compound; symmetry; case; method; remark; result; observed
CaZnSe2; R-3m, rhombohedral; -; HSE06 hybrid DFT; -; calculated band gap 2.51 eV; -
AuLiCuPSe4; I-4; -; HSE06 hybrid DFT; -; E_f -0.38 eV per atom; -
gamma-GaSe; R3m; +1.6% uniaxial strain along [11-20]; r²SCAN+D3(BJ); -; cell volume per atom 24.7 Å3/atom; unstrained GaSe (P63/mmc): volume = 24.24 Å³/atom (diffraction)
KLiTa2O6; Fm-3m; -; DFT (PBEsol); doubtful; hole effective mass (harmonic mean over directions) 1.538 m0; -